Computed values

Compound, Space group, System, Theory, Remark, Result, experimental value
CrBO3, Pnma, compare: structure, DFT-PBEsol, -, GGA-PBEsol atomic volume 8.79 Å³ per atom; energy of formation ΔE_f (GGA-PBEsol) -2.161 eV/atom; maximum local magnetic moment (PBEsol) 2.30 μ_B, CrBO3 (R-3c): volume = 8.59 Å³/atom (diffraction)
CsTlLuF5, P-1, -, DFT-PBE, -, net magnetization 0.00 Bohr magnetons per atom, -
Li3Co2FeO6, C2/m, -, r²SCAN+U, -, calculated smallest direct gap 2.79 eV, -
Th2IrSi3, P6/mmm, -, DFT-r2SCAN, -, ΔE_f -1.00 eV/atom, -
LiRhPdAs, P4/nmm, -, DFT-r2SCAN, -, volumetric mass density 8.92 g/cm3; energy relative to competing phases 60 meV atom⁻¹; E_coh per atom 4.04 eV/atom; DOS(E_F) 0.25 per eV per atom, -
RbAuO, Cmcm, -, DFT-PBE, -, ΔE_f -0.78 eV/atom, -
HgTa3S6, Cmcm, -, DFT-r2SCAN, -, net magnetization 0.00 Bohr magnetons per atom, -
HoAu2Si2, I4/mmm, -, DFT-PBEsol, 4f moments left out, net magnetization 0.00 Bohr magnetons per atom, -
W4Co3B2, Cmmm, -, DFT-r2SCAN, -, largest atomic magnetic moment 1.81 μ_B; μ_0M 0.00 T; magnitude of the spin polarization at the Fermi level 0.0 %; energy gain of the FM state over the most stable alternative spin configuration -1 meV per magnetic atom, -
Li2RuF6, P4_2/mnm, -, DFT-r2SCAN, -, net magnetization 0.00 Bohr magnetons per atom, -
Ra2MgMoO6, Fm-3m, -, DFT-r2SCAN, -, mean atomic volume 13.9 Å³ per atom, -
Rb2Mn3Se4, Ibam, -, r²SCAN+rVV10, -, maximum spin polarization of the current over all directions 0.0 %; max. AM spin splitting 0.00 eV; average AM spin splitting 0.000 eV, -
La2CeO5, C2/c, -, DFT-r2SCAN, -, net magnetization 0.00 Bohr magnetons per atom, -
Cu3Au-type PdCu3, -, -, DFT-r2SCAN, -, volumetric mass density 9.96 g/cm3; energy relative to competing phases -11 meV atom⁻¹; E_coh per atom 4.04 eV/atom; DOS(E_F) 0.37 per eV per atom, -
ArTl2PdF6, I4/mmm, -, DFT-r2SCAN, -, ΔE_f -1.59 eV/atom, -
NaCoMn2O6, P1, -, r²SCAN+U, -, net magnetization 0.60 Bohr magnetons per atom, -
double perovskite Cs2NaInF6, -, -, PBE0, -, calculated bandgap 8.54 eV, -
Na3Cu8Se8, R-3m, -, r²SCAN+rVV10, -, volumetric mass density 5.52 g/cm3; energy relative to competing phases 6 meV atom⁻¹; E_coh per atom 3.52 eV/atom; DOS(E_F) 0.50 per eV per atom, -
TiTa2O3, P4/mmm, -, DFT-PBE, -, volumetric mass density 10.37 g/cm3; energy relative to competing phases 43 meV atom⁻¹; E_coh per atom 7.33 eV/atom; DOS(E_F) 0.18 per eV per atom, -
Na2MoCl4, P4/mmm, -, r²SCAN+U+rVV10, -, calculated bandgap 3.35 eV, -
AuTe2Cl, Cmcm, -, r²SCAN+rVV10, -, mean atomic volume 27.1 Å³ per atom, volume = 26.16 Å³/atom (diffraction)
NaCa2ZrF8, P4/mmm, -, DFT-r2SCAN, -, volumetric mass density 3.73 g/cm3; E_coh per atom 5.35 eV/atom, -
MnRuO4, P-42_1m, -, r²SCAN+U, -, largest atomic magnetic moment 3.04 μ_B; μ_0M 0.00 T; magnitude of the spin polarization at the Fermi level 0.0 %, -
Li2AgLuCl6, C2/m, -, DFT-HSE06, -, calculated smallest direct gap 5.37 eV, -
Li2MoO3, C2/m, -, r²SCAN+U, -, mean atomic volume 9.3 Å³ per atom, -
LiCu2Si, Fm-3m, -, DFT-r2SCAN, -, volumetric mass density 5.81 g/cm3; E_coh per atom 3.72 eV/atom; DOS(E_F) 0.22 per eV per atom, -
LaPt4B, P6/mmm, -, DFT-r2SCAN, -, volumetric mass density 15.39 g/cm3; E_coh per atom 6.36 eV/atom; DOS(E_F) 0.28 per eV per atom, -
cesium tetrafluoroargentate(III), C2/m, -, "a learned potential, on a structure that the potential relaxed and DFT didn't", -, "V_MLIP (MLIP-relaxed geometry, not DFT-relaxed) 21.39 Å³ per atom; MLFF formation energy E_form of the MLFF-optimised structure without DFT re-optimisation -1.720 eV/atom; ΔE_MLIP vs. competing phases (MLIP-relaxed, not DFT-relaxed) 44 meV atom⁻¹", -
Pb4MgTiNb2O12, Pmm2, -, DFT-r2SCAN, -, volumetric mass density 8.03 g/cm3; energy relative to competing phases 19 meV atom⁻¹; E_coh per atom 5.59 eV/atom, -
PtSnBr6, R-3, -, vdW-DF-cx, -, mean atomic volume 28.7 Å³ per atom, -
LiCo3Rh4, I4/mmm, -, DFT-r2SCAN, -, mean atomic volume 12.8 Å³ per atom, -
(H3O)2Sr(SO4)2, P-3, -, an optimally tuned hybrid (PBE-based), -, SR exact-exchange weight from optimal tuning 40.0 %; Wannier function spread (tuning orbital) 3.13 Å², -